Formula, Symmetry, Case, Theory, Remark, Result, observed
monoclinic Al4W3Nb, No. 6, on the lattice of Ti3NbAl4, DFT (PBEsol), -, DOS near E_F (about ±0.2 eV) 0.540 states/eV per atom, -
CsAgBr2, P4/nmm, -, r2SCAN meta-GGA, -, formation energy -1.36 eV per atom, -
double perovskite Ba2ScNbO6, Fm-3m, at 4 GPa, DFT (PBEsol), without LO-TO splitting, ω_max(Γ) 820 1/cm, -
tetragonal GaAgHf4, No. 97, -, r2SCAN meta-GGA, -, electron-phonon resistivity at 300 K 120.1 uOhm cm, -
tetragonal ZnCdS2, No. 115, -, r2SCAN meta-GGA, -, volumetric mass density 4.494 g/cc; mean nearest-neighbour (NN) spacing 2.399 Å; unit cell dimension a 3.957 Å; c lattice constant 5.709 Å; minimum pair distance r_min around Cd sites 2.531 Å, -
NiAs-type CuSn, -, "+2% biaxial strain in the (0001) plane, other dimensions held", DFT (PBEsol), -, DOS near E_F (about ±0.2 eV) 0.336 states/eV per atom; Fermi velocity averaged over the Fermi surface 11.60 10⁵ m/s; total energy per atom referenced to zero strain 9.562 meV atom⁻¹; average in-plane stress (σ_xx + σ_yy)/2 (tensile > 0) 3.887 GPa, -
Mg4Zn3HgAs4, P1, -, DFT (PBEsol), -, incompressibility 53 GPa, -
cubic CuCo7, No. 225, -, PET-OMat-S (machine-learned potential), -, "v_L (polycrystal) 5.841 km/s; speed of sound (shear waves, polycrystal) 3.175 km/s; θ_D from the mean sound velocity 474.6 K", -
PtS2, P63mc, -, rVV10, without LO-TO splitting, ω_max(Γ) 322 1/cm, "PtS2 (P-3m1): highest zone-centre phonon 343 cm⁻¹ (film, Raman)"
tetragonal silicon ditelluride, No. 122, -1.6% uniaxial strain along [001], PET-OMat-S (machine-learned potential), -, cell volume per atom 35.7 Å³/atom, -
tetragonal Mo3TaTi2, No. 99, -, DFT (PBEsol), doubtful, electron-phonon resistivity at 300 K 24.2 uOhm cm, -
TaPdCu, P-6m2, -, r2SCAN+rVV10, -, cell volume per atom 14.5 Å³/atom, -
cubic Cs3FrAt4, No. 229, -, DFT (PBEsol), -, effective mass of electrons 0.21 mₑ, -
tetragonal Cr4Ti4CN3, No. 107, -, MACE-MPA-0 (machine-learned potential), -, "speed of sound (shear waves, polycrystal) 4.914 km/s; θ_D from the mean sound velocity 739.8 K", -
rhombohedral zinc cyanamide, No. 166, -, rVV10, -, volumetric mass density 3.971 g/cc; mean nearest-neighbour (NN) spacing 1.478 Å; unit cell dimension a 3.286 Å; c lattice constant 14.14 Å; mean Zn-site bond distance (CN = 2) 2.203 Å, -
orthorhombic Hg3CdSSeTe2, No. 38, -, Stillinger-Weber (force field), -, "speed of sound (shear waves, polycrystal) 1.575 km/s; θ_D from the mean sound velocity 169.2 K", -
SrO2, Cmcm, -, HSE06 hybrid DFT, -, calculated lowest direct bandgap 4.792 eV, -
monoclinic Zn2Mg4S4TeSe, No. 8, +4.5% shear strain between [001] and [010], DFT (PBEsol), -, total energy per atom referenced to zero strain 2.340 meV atom⁻¹; shear stress σ_s 0.710 GPa, -
hexagonal AuSrAs, No. 187, -, SCAN, -, DOS near E_F (about ±0.2 eV) 0.090 states/eV per atom, -
trigonal GaPbTlBr6, No. 143, -, r2SCAN meta-GGA, -, minimum optical phonon frequency ω_min at the Γ point (imaginary modes negative) 17.81 1/cm, -
CaLaBiTe, R3m, -, PET-OMAD-S (machine-learned potential), -, cell volume per atom 33.7 Å³/atom, -
monoclinic SrGeP2O8, No. 12, -, SCAN+rVV10, -, formation energy -2.66 eV per atom, -
rhombohedral GaAl2B6, No. 166, -, r2SCAN meta-GGA, -, cell volume per atom 8.8 Å³/atom, -
D022 Pd3V, No. 139, -2% biaxial strain in the (001) plane, r2SCAN meta-GGA, -, calculated band gap 0.00 eV, -
monoclinic calcium peroxide, No. 15, -, HSE06 hybrid DFT, -, calculated band gap 5.17 eV, -
Co4PdPt3, I4/mmm, -, DFT (PBEsol), -, DOS near E_F (about ±0.4 eV) 1.182 states/eV per atom; spin polarisation in the vicinity of the Fermi level -58.63 %; arithmetic mean of the Voigt and Reuss shear moduli 119.0 GPa; Young's modulus (Voigt–Reuss–Hill average) 306.4 GPa; maximum phonon frequency at Γ (simulation cell) 259.6 1/cm; highest spin magnetic moment among all atomic sites 1.868 μ_B, -
triclinic K2SeSO8, No. 1, -, DFT-LDA, doubtful: it includes the strain energy of another functional's geometry, formation energy referenced to the P-1 phases of KSO4 and KSeO4 2.901 meV atom⁻¹, -
cubic ZnAuPdZr, No. 216, -, MACE-MPA-0 (machine-learned potential), without LO-TO splitting, ω_max(Γ) 152 1/cm, -
tetragonal palladium monogermanide, No. 129, -, optB88-vdW, -, formation energy -0.30 eV per atom, -
tetragonal vanadyl molybdate, No. 85, -, HSE06+D3(BJ), -, net magnetic moment μ 0.14 μB/atom, -
Ca4NiPt3Ga2, Cm, -, PET-OMat-S (machine-learned potential), -, "speed of sound (shear waves, polycrystal) 2.115 km/s; θ_D from the mean sound velocity 254.5 K", -
tetragonal Ga2GeTe, No. 122, -, DFT (PBEsol), -, formation energy -0.16 eV per atom, -